First-principles data

YOF (space group Pnma) was studied in PBE0, where its net magnetic moment μ equals 0.00 Bohr magnetons per atom.

PtCu8 (space group P-1) was studied in DFT (r2SCAN), where its net magnetic moment μ equals 0.00 Bohr magnetons per atom.

Within DFT (r2SCAN), TaRu7 (space group P-6m2) is found to have a net magnetic moment μ of 0.00 Bohr magnetons per atom.

Bi8Ti16O43 (space group P1) was studied in DFT (r2SCAN), where its net magnetic moment μ equals 0.00 Bohr magnetons per atom.

Within DFT (r2SCAN), Sc7O8 (space group Fm-3m) is found to have a net magnetic moment μ of 0.00 Bohr magnetons per atom.

Within DFT (r2SCAN), Dy2ScSi2 (space group P4/mbm) (remark: 4f moments left out) is found to have a net magnetic moment μ of 0.12 Bohr magnetons per atom.

Ca17PbO18 (space group P4/mmm) was studied in hybrid DFT (HSE06), where its net magnetic moment μ equals 0.00 Bohr magnetons per atom.

Mg30Zn8ZrO40 (space group P3) was studied in DFT (r2SCAN), where its net magnetic moment μ equals 0.00 Bohr magnetons per atom.

TaW3Ir4Pt4 (space group Amm2) was studied in DFT (r2SCAN), where its net magnetic moment μ equals 0.00 Bohr magnetons per atom.

Mg(OH)F (space group R-3m) was studied in r²SCAN+rVV10, where its net magnetic moment μ equals 0.00 Bohr magnetons per atom.

Within r²SCAN+D4, Ga4Sb3S4 (space group P312) is found to have a net magnetic moment μ of 0.00 Bohr magnetons per atom.

Within DFT (r2SCAN), CeSi (space group Cmcm) (remark: the magnetic order is undecided) is found to have a net magnetic moment μ of 0.58 Bohr magnetons per atom. Experimentally, CeSi (orthorhombic FeB-type, Pnma) has a saturation moment per atom of 0.875 μB (single crystal).

BiCuS (space group Pnma) was studied in DFT (r2SCAN), where its net magnetic moment μ equals 0.00 Bohr magnetons per atom.

Within DFT (r2SCAN), ZnPtO3 (space group R-3) is found to have a net magnetic moment μ of 0.00 Bohr magnetons per atom.

Within DFT (r2SCAN), Sr2Hf3N5 (space group P2_1/m) is found to have a net magnetic moment μ of 0.00 Bohr magnetons per atom.

Ag2CdSnSe2S2 (space group P2_1) was studied in r²SCAN+rVV10, where its net magnetic moment μ equals 0.00 Bohr magnetons per atom.